{"compound": "Sc3Ru2Si", "space_group": "P4/mmm", "method": "HISS", "density of electronic states g(E) within roughly 0.2 eV on either side of the Fermi level [states/eV per atom]": 0.298}
{"compound": "Zn₂La₃Si", "space_group": "P4/mmm, tetragonal", "method": "DFT-PBEsol", "lowest zone-center optical phonon frequency (negative if imaginary) [cm^-1]": 40.61}
{"compound": "NiTi₂", "space_group": "I4/mmm, tetragonal", "method": "MS-B86bl", "mean atomic volume [Å3/atom]": 15, "experiment": "NiTi2 (Fd-3m): volume 15.11 Å³/atom (diffraction)"}
{"compound": "Hg₃Mg₂STe₄", "space_group": "R3m, rhombohedral", "method": "DFT-r2SCAN", "remark": "without LO-TO splitting", "highest Γ-point phonon frequency [cm^-1]": 267}
{"compound": "RuLaSi₃", "space_group": "I4mm, tetragonal", "method": "RPA@r²SCAN", "ΔHf [eV atom⁻¹]": -0.6}
{"compound": "InAgS₂O₈", "space_group": "C2/m, monoclinic", "method": "rSCAN", "computed band-gap energy [eV]": 3.0}
{"compound": "TaNa₂RbSe₄", "space_group": "I4̄2m, tetragonal", "system": "at 8 GPa", "method": "DFT-r2SCAN", "relative change in volume ΔV/V0 [%]": -21.68}
{"compound": "GaAlNSb", "space_group": "R3m", "method": "DFT-PBEsol", "ΔHf [eV atom⁻¹]": -0.3}